{"compound": "hexagonal BaVSe3", "space_group": "P63/mmc, hexagonal", "system": "ferromagnetic order", "method": "DFT-PBEsol", "ΔHf [eV per atom]": -1.23}
{"compound": "hexagonal Ga3V3N8", "space_group": "P-6, hexagonal", "system": "-1.6% uniaxial strain parallel to [11-20]", "method": "DFT-PBEsol", "cell volume per atom [Å3/atom]": 12.8}
{"compound": "TiSiO4", "space_group": "P63mc", "system": "on the lattice of SnSiO4", "method": "r²SCAN+rVV10", "calculated minimum direct energy gap [eV]": 4.086}
{"compound": "CsBi2", "space_group": "Fd-3m", "method": "PET-OMAD-S (machine-learned potential)", "cell volume per atom [Å3/atom]": 37.1}
{"compound": "monoclinic Fe7Co6Ni", "space_group": "P2/m, monoclinic", "method": "DFT (r2SCAN)", "magnetic moment [μB per atom]": 2.34}
{"compound": "Cd2STe", "space_group": "P3m1", "system": "+0.5% uniaxial strain along [11-20]", "method": "DFT-PBEsol", "cell volume per atom [Å3/atom]": 29.4}
{"compound": "RuPdSi4", "space_group": "R-3m", "method": "WC", "calculated band-gap energy [eV]": 0.00}
{"compound": "tetragonal CoPtSi4", "space_group": "P4/mmm, tetragonal", "system": "using the CoNiSi4 cell parameters", "method": "WC+SOC", "electronic DOS in a window of about ±0.2 eV centered on the Fermi energy [states/eV per atom]": 0.178}
{"compound": "Cu8SbAs3", "space_group": "Amm2", "system": "-1% biaxial strain in the (010) plane", "method": "DFT (r2SCAN)", "cell volume per atom [Å3/atom]": 14.4}
{"compound": "monoclinic PbGeO3", "space_group": "Cm, monoclinic", "system": "+2% uniaxial strain parallel to [100]", "method": "PET-OMAD-S (machine-learned potential)", "cell volume per atom [Å3/atom]": 15.5, "observed": "unstrained PbGeO3 (R-3): volume = 17.08 Å³/atom (293 K, diffraction)"}
{"compound": "monoclinic ordered Cd0.25Zn0.75S0.75Te0.125Se0.125", "space_group": "Pm, monoclinic", "system": "+1% (100) biaxial strain", "method": "DFT (LDA)", "orientationally averaged effective hole mass (harmonic average) [m0]": 0.271}
{"compound": "rhombohedral MgSiN2", "space_group": "R3m, rhombohedral", "system": "ε_biax = +3% in the (0001) plane, all other strains zero", "method": "PET-OMat-S+D3(BJ) (machine-learned potential)", "remark": "without LO-TO splitting", "highest-frequency Γ mode without LO–TO splitting [cm⁻¹]": 1002, "observed": "unstrained MgSiN2 (wurtzite-derived orthorhombic, Pna21): highest zone-centre phonon = 1026 cm⁻¹ (powder, Raman)"}